formula & symmetry & system & method & remark & result & expt. \\
\hline
PdPt3Zn4 & P4/mmm & - & PET-OMAD-S (machine-learned potential) & without LO-TO splitting & maximum zone-center phonon frequency (no LO-TO splitting) 215 cm-1 & - \\
BeZnSeTe & Pmm2 & under uniaxial strain of +0.5% in the [001] direction & DFT (PBEsol) & - & atomic volume 22 Å³/atom & - \\
CaAl$_2$S$_4$ & Cccm & - & PET-OMat-S (machine-learned potential) & - & formation energy from the elements -1.4 eV atom⁻¹ & - \\
CoAgNi4Ga2 & I4/mmm & - & SCAN+rVV10 & - & net spin moment 0.3 μB per atom & - \\
Hf$_3$Ga$_5$ & Pmmm & - & DFT (PBEsol) & - & DOS near E$_F$ (about ±0.2 eV) 0.465 states/eV per atom; polycrystalline shear modulus in the Voigt-Reuss-Hill approximation 66.36 GPa; aggregate Young's modulus Y (VRH) 167.2 GPa; Poisson's ratio from the Hill-averaged bulk and shear moduli 0.260; polycrystalline longitudinal elastic wave velocity v$_l$ 4.378 km/s; speed of sound (shear waves, polycrystal) 2.494 km/s & - \\
ZnCdTe2 & P-4m2 & - & PET-OMat-S+D3(BJ) (machine-learned potential) & - & atomic volume 31 Å³/atom & - \\
CaSn$_2$S$_3$ & I4/mmm & - & DFT (PBEsol) & - & lowest zone-centre optic mode frequency (negative when imaginary) 52.58 cm-1 & - \\
Mg2Pt4Pd2B & I4/mmm & - & DFT (LDA) & - & DOS near E$_F$ (about ±0.2 eV) 0.520 states/eV per atom & - \\
Zn$_2$SnO$_4$ & I-42m & - & DFT (PBEsol) & - & formation energy from the elements -1.4 eV atom⁻¹ & - \\
WMn$_2$ & Fd-3m & - & DFT (r2SCAN) & without LO-TO splitting & maximum zone-center phonon frequency (no LO-TO splitting) 285 cm-1 & - \\
MgY2ScN & P4/mmm & - & DFT (PBEsol) & - & lowest zone-centre optic mode frequency (negative when imaginary) 116.1 cm-1; ρ$_{ab}$ (phonon-limited, 300 K) 50.67 μΩ cm; c-axis ρ$_e$-ph at 300 K 57.72 μΩ cm; electron-phonon coupling strength λ 0.346; mean free path of electrons at 300 K 4.249 nm & - \\
TiSi$_5$C$_6$ & P3m1 & - & DFT (r2SCAN) & - & mass density 3.341 g/cc; mean nearest-neighbor separation 1.897 Å; lattice parameter a 3.117 Å; c-axis length 15.38 Å; Ti-site bond length averaged over the 4 nearest neighbours 1.996 Å & - \\
CdSnAsSb & R3m & uniaxial ε_[0001] = +4.5%, ε$_⊥$ = 0 & BLYP & - & theoretical energy gap 0.0 eV & - \\
Cs$_2$LiYI$_6$ & Fm-3m & - & DFT (r2SCAN) & - & atomic volume 43 Å³/atom & - \\
Ti$_2$MnB$_6$ & R-3m & - & DFT (r2SCAN) & - & DOS near E$_F$ (about ±0.2 eV) 0.353 states/eV per atom; spin polarization P close to the Fermi level 68.62 %; highest spin moment of any atom 3.019 Bohr magnetons & - \\
RuB & Immm & - & SOGGA & - & DOS near E$_F$ (about ±0.2 eV) 0.286 states/eV per atom; average Fermi velocity 6.552 10⁵ m/s; energy per atom referenced to the P-6m2 structure 26.14 meV atom⁻¹ & - \\
ZrHfC$_2$ & R3m & - & hybrid DFT (HSE06) & - & atomic volume 16 Å³/atom & - \\
Rh$_6$GaSn & Cmmm & - & hybrid DFT (HSE06) & - & formation energy from the elements -0.4 eV atom⁻¹ & - \\
LiBaBi & P-6m2 & - & DFT (PBEsol) & - & theoretical energy gap 0.3 eV & - \\
Bi$_3$SbS$_4$Br$_4$ & P1 & (100) in-plane biaxial strain of -1.2% & DFT (LDA) & - & strain energy 1.524 meV atom⁻¹; mean in-plane stress σ$_∥$ (positive = tensile) -0.794 GPa & - \\
HgZn3O4 & P-4m2 & - & vdW-DF2 & - & polycrystalline shear modulus in the Voigt-Reuss-Hill approximation 28.21 GPa; aggregate Young's modulus Y (VRH) 77.58 GPa; c$_{11}$ 157.3 GPa; c$_{12}$ 53.40 GPa; c$_{13}$ 93.62 GPa; c$_{33}$ 137.6 GPa & - \\
Sr$_2$MgS$_3$ & P-3m1 & - & GLLB-SC & - & directional harmonic mean hole mass ⟨1/m$_h$*⟩⁻¹ 0.653 m₀ & - \\
NaLa$_2$RuO$_6$ & C2/m & - & SevenNet-l3i5 (machine-learned potential) & not the ground state & formation energy from the elements -2.3 eV atom⁻¹ & - \\
ZrNi$_2$Si$_2$ & I4/mmm & (110) in-plane biaxial strain of -0.75% & GAM & - & atomic volume 13 Å³/atom & unstrained ZrNi2Si2 (I4/mmm): volume = 13.61 Å³/atom (diffraction) \\